Calculated properties

Compound, Symmetry, System, Method, Remark, Result, experiment
ZrPd9Au2, P4/mmm, "Cu substituting for Au, 1 in 4", r²SCAN, -, lattice constant a 3.963 Å; lattice constant c 11.85 Å; mean distance from the doped site to its 12 nearest neighbours 2.771 Å; change in volume per atom -1.348 %, -
CoSnF₆, R3̄, "substitutional iron impurity at the cobalt site, 1-in-4 replacement", r²SCAN, -, lattice constant a 5.176 Å; lattice constant c 13.89 Å; mean distance from the doped site to its 6 nearest neighbours 2.042 Å; change in volume per atom 0.695 %, -
Sr₄SbP₂, I4̄2d, "substitutional arsenic impurity at the antimony site, 1-in-4 replacement", r²SCAN, -, lattice constant a 9.514 Å; lattice constant c 9.402 Å; mean distance from the doped site to its 8 nearest neighbours 3.262 Å; change in volume per atom -1.591 %, -
Ti₆FeIn₂, P6̄2m, "substitutional hafnium impurity at the titanium site (13-fold site), 1-in-18 replacement", r²SCAN, -, lattice constant a 7.647 Å; lattice constant c 3.146 Å; mean distance from the doped site to its 13 nearest neighbours 3.041 Å; change in volume per atom 1.136 %, -
In₃Te₄, R3̄m, "substitutional iodine impurity at the tellurium site (3-fold site), 1-in-16 replacement", r2SCAN+D3(BJ), -, lattice constant a 4.292 Å; lattice constant c 41.10 Å; mean distance from the doped site to its 3 nearest neighbours 3.068 Å; change in volume per atom 0.951 %, -
Hf3In4, P4/mbm, "Nb substituting for Hf (10-fold site), 1 in 12", r²SCAN, -, lattice constant a 10.24 Å; lattice constant c 3.094 Å; mean distance from the doped site to its 10 nearest neighbours 3.026 Å; change in volume per atom -0.231 %, -
Ba₄MgAg₂, P6₃/mmc, -, r²SCAN, -, lattice constant a 6.030 Å; lattice constant c 17.88 Å, -
Ge₆SnTe₈, R3̄, -, r2SCAN+rVV10, -, lattice constant a 9.749 Å; lattice constant c 16.89 Å; density 5.646 g/cm³; mean distance to the nearest neighbour 2.734 Å; mean spacing of the layers 5.630 Å, -
Zr₂Ni₂Si₃, P2₁/m, "substitutional titanium impurity at the zirconium site (9-fold site), 1-in-8 replacement", r²SCAN, -, lattice constant a 3.852 Å; lattice constant b 6.386 Å; lattice constant c 8.490 Å; mean distance from the doped site to its 9 nearest neighbours 2.834 Å; change in volume per atom -0.871 %, -
Mg₂Ag₃Cd₃, P6̄m2, -, r²SCAN, -, lattice constant a 6.028 Å; lattice constant c 4.811 Å, -
Cu₂CdSnS₂Se₂, Fmm2, -, r²SCAN, -, lattice constant a 8.076 Å; lattice constant b 8.079 Å; lattice constant c 11.19 Å, -
Zr₃InB, Pm3̄m, "substitutional carbon impurity at the boron site, 12.5% C doping", r²SCAN, -, lattice constant a 4.646 Å; mean distance from the doped site to its 6 nearest neighbours 2.295 Å; change in volume per atom -0.734 %, -
LaPtSn2, P21/m, -, r²SCAN, -, lattice constant a 4.693 Å; lattice constant b 9.527 Å; lattice constant c 9.198 Å, -
Hf2Zr3Se7Te3, P1, "Sb substituting for Se (site 4 of 7), 1 in 14", r2SCAN+D3(BJ), -, lattice constant a 3.822 Å; lattice constant b 9.234 Å; lattice constant c 12.00 Å; mean distance from the doped site to its 3 nearest neighbours 2.890 Å; change in volume per atom -0.542 %, -
Mg₉La₁₇Y, I4mm, -, r²SCAN, -, lattice constant a 12.01 Å; lattice constant c 12.40 Å, -
TaCoCuAl, P4mm, "Fe substituting for Co, 1 in 8", r²SCAN, -, lattice constant a 2.819 Å; lattice constant c 6.616 Å; mean distance from the doped site to its 13 nearest neighbours 2.658 Å; change in volume per atom 0.143 %, -
K₄RuN₆O₁₂, R3̄, -, r²SCAN, -, lattice constant a 7.411 Å; lattice constant c 22.30 Å, "a = 7.567, c = 22.206 Å (diffraction)"
Mo₃Cr₁₃, Amm2, -, r²SCAN, -, lattice constant a 5.807 Å; lattice constant b 8.193 Å; lattice constant c 8.219 Å, -
CrFe₂Ni₉, P4/mmm, -, r²SCAN, -, lattice constant a 3.526 Å; lattice constant c 10.56 Å, -
Y₈P₃Se₄S, R3̄m, "substitutional scandium impurity at the yttrium site (next to 2 P, 1 S and 3 Se), 1-in-16 replacement", r²SCAN, -, lattice constant a 7.996 Å; lattice constant c 19.97 Å; mean distance from the doped site to its 6 nearest neighbours 2.788 Å; change in volume per atom -0.901 %, -
ordered CdSe₀.₁₂₅Te₀.₈₇₅, Fmm2, -, r²SCAN, -, lattice constant a 9.199 Å; lattice constant b 18.40 Å; lattice constant c 13.00 Å, -
Ga₂NP, P4̄m2, "substitutional arsenic impurity at the nitrogen site, 1-in-8 replacement", r²SCAN, -, lattice constant a 3.605 Å; lattice constant c 9.897 Å; mean distance from the doped site to its 4 nearest neighbours 2.362 Å; change in volume per atom 4.633 %, -
BaMg₂AuAg, I4mm, "substitutional potassium impurity at the barium site, 1-in-5 replacement", r²SCAN, -, lattice constant a 4.509 Å; lattice constant c 12.66 Å; mean distance from the doped site to its 16 nearest neighbours 3.700 Å; change in volume per atom -0.459 %, -
beta-MoB2, R-3m, "Sc substituting for Mo, 1 in 8", r²SCAN, -, lattice constant a 3.019 Å; lattice constant c 21.09 Å; mean distance from the doped site to its 10 nearest neighbours 2.385 Å; change in volume per atom 1.488 %, -
CrAu₆In, P4/mmm, -, r²SCAN, not the ground state, lattice constant a 4.154 Å; lattice constant c 8.233 Å, -
TaMn₂S₆, -, "substitutional arsenic impurity at the sulfur site (next to 2 Mn and 1 Ta) in a sheet, 1-in-18 replacement", PBEsol, -, lattice constant a 3.260 Å; lattice constant b 16.58 Å; height between the outermost atoms 3.181 Å; mean distance from the doped site to its 3 nearest neighbours 2.515 Å; change in area per atom -1.368 %, -
orthorhombic gallium(III) selenide, Imm2, -, r²SCAN, -, lattice constant a 3.857 Å; lattice constant b 11.65 Å; lattice constant c 5.631 Å, -
GaPO₂S₂, P1, "substitutional tellurium impurity at the sulfur site (site 1 of 2), 1-in-12 replacement", HSE06, -, lattice constant a 5.147 Å; lattice constant b 5.426 Å; lattice constant c 5.553 Å; mean distance from the doped site to its 2 nearest neighbours 2.501 Å; change in volume per atom 2.514 %, -
Zr4RuAlC2, P-6m2, -, r²SCAN, -, lattice constant a 3.281 Å; lattice constant c 14.12 Å, -
ordered CaSn₀.₅Ge₀.₅Te₂, P2/m, "substitutional gallium impurity at the tin site, 1-in-4 replacement", r²SCAN, -, lattice constant a 7.675 Å; lattice constant b 4.414 Å; lattice constant c 7.762 Å; mean distance from the doped site to its 6 nearest neighbours 3.060 Å; change in volume per atom -1.413 %, -
AuCu₂Sn₃, P6₃/mmc, "substitutional antimony impurity at the tin site (next to 3 Au and 3 Cu), 1-in-18 replacement", PBEsol, -, lattice constant a 4.193 Å; lattice constant c 15.52 Å; mean distance from the doped site to its 6 nearest neighbours 2.765 Å; change in volume per atom 0.281 %, -
ordered Sr₀.₇₅Ca₀.₂₅O, Cmmm, "substitutional cadmium impurity at the calcium site, 1-in-4 replacement", HSE06, -, lattice constant a 7.159 Å; lattice constant b 10.12 Å; lattice constant c 3.582 Å; mean distance from the doped site to its 6 nearest neighbours 2.503 Å; change in volume per atom -0.487 %, -